Calculated properties

wurtzite zinc telluride(11-20) surface (No. 186), slab thickness = 8.6 Å
functional: LDA
ionization potential: 5.55 eV
experiment: ZnTe (phase not stated): ionisation energy = 5.76 eV (photothreshold)

orthorhombic magnesium orthostannate (Mg2SnO4) (No. 55), (1 0 0)-oriented surface, slab thickness = 7.8 Å
functional: PBE
ionization potential: 6.54 eV

trigonal ordered Mg0.5Cd0.5Te(11-20) surface (No. 156), slab thickness = 4.6 Å
functional: HSE06@PBE
ionization potential: 6.26 eV

beta-silicon nitride(0001) surface (No. 176), slab thickness = 7.3 Å
functional: HSE06@PBE
ionization potential: 6.67 eV

hexagonal ordered InSe0.5S0.5 (No. 186), 2D sheet, 1-layer slab
functional: HSE06@PBE
remark: doubtful
ionization potential: 6.78 eV

orthorhombic bismuth(III) selenide (Bi2Se3) (No. 62), (0 1 0)-oriented surface, slab thickness = 8.2 Å
functional: PBEsol
ionization potential: 5.50 eV

aluminum nitride (AlN), (11-20) thin film, approx. thickness 11 Å, Sc instead of the outermost Al
functional: PBE
ionization potential: 3.76 eV

gallium telluride (GaTe), neutral Ga-on-Te antisite in a sheet, cell size N_atoms = 36
functional: HSE06
remark: doubtful
ionization potential: 4.82 eV

monoclinic SnPtS2Se2 (No. 6), 2D sheet, 2L
functional: LDA
remark: doubtful
ionization potential: 5.49 eV

wurtzite zinc selenide(11-20) surface, slab thickness = 8.1 Å
functional: r2SCAN
ionization potential: 6.13 eV
experiment: ZnSe (phase not stated): ionisation energy = 6.82 eV (photothreshold)

InGaSeTe, 2D sheet
functional: rSCAN
remark: doubtful
ionization potential: 5.68 eV

trigonal copper indium aluminum oxide Cu2InAlO4(10-10) surface (No. 164), slab thickness = 8.1 Å
functional: r²SCAN+rVV10
ionization potential: 4.84 eV

orthorhombic NaBiSSe(1 0 0) surface (No. 31), slab thickness = 6.3 Å
functional: PBE
ionization potential: 4.48 eV

thallium(I) iodide (TlI), (110) thin film, thickness: approx. 15 Å
functional: r2SCAN
ionization potential: 5.56 eV

rhombohedral WSiC2(11-20) surface (No. 160), slab thickness = 6.2 Å
functional: PBE
ionization potential: 4.67 eV

rhombohedral molybdenum disulphide, 2D sheet, 2L
functional: HSE06@PBE
remark: doubtful
ionization potential: 5.61 eV
experiment: MoS2 (2H monolayer, P63/mmc): ionisation energy = 6.02 eV (monolayer, UPS)

rhombohedral AgP2BiSe6 (No. 148), 2D sheet, 4L
functional: PBE+D3(BJ)
ionization potential: 5.41 eV

rhombohedral InGaNAs(11-20) surface (No. 160), slab thickness = 3.8 Å
functional: PBE
ionization potential: 5.37 eV

trigonal barium cadmium phosphide BaCd2P2(11-20) surface (No. 164), slab thickness = 6.7 Å
functional: PBEsol
ionization potential: 3.86 eV

rhombohedral Be2PI (No. 160), 2D sheet, 3L
functional: r²SCAN+D3(BJ)-ATM
remark: doubtful
ionization potential: 5.34 eV

rock-salt rubidium chloride(0 0 1) surface, slab thickness = 6.5 Å
functional: LDA
ionization potential: 6.25 eV

lead(II) sulfide (PbS), 2D sheet
functional: LDA
remark: doubtful
ionization potential: 7.05 eV

fluorite strontium fluoride(1 1 0) surface (No. 225), slab thickness = 6.0 Å
functional: PBE
ionization potential: 5.75 eV
experiment: SrF2 (Fm-3m): ionisation energy = 10.96 eV (printed as work function, counted from valence band top)

diaspore (HAlO2), (0 1 0)-oriented surface, slab thickness = 7.1 Å
functional: PBE
ionization potential: 6.51 eV

ZnF2, (001) film, about 8 Å thick, with Hg for the outermost Zn
functional: PBEsol
ionization potential: 6.69 eV

GaAlN2 (P3m1), (11-20) surface, 6.3 Å film
functional: HSE06@PBE
ionization potential: 6.73 eV

HgSnCO (R3m), (11-20) surface, 7.2 Å film
functional: PBE
ionization potential: 5.34 eV

In3P2Sb (Imm2), (010) surface, 12.9 Å film
functional: r2SCAN
ionization potential: 4.78 eV

trigonal B4N3P(11-20) surface (No. 156), slab thickness = 5.4 Å
functional: PBEsol
ionization potential: 5.18 eV

trigonal ordered ZnS0.5Te0.5(11-20) surface (No. 156), slab thickness = 4.0 Å
functional: HSE06@PBE
ionization potential: 6.51 eV

ordered Mo0.5W0.5Se2, 2D sheet
functional: PBEsol
ionization potential: 5.25 eV

rhombohedral ordered In0.5Ga0.5Se (No. 160), 2D sheet, 4L
functional: LDA
remark: doubtful
ionization potential: 5.75 eV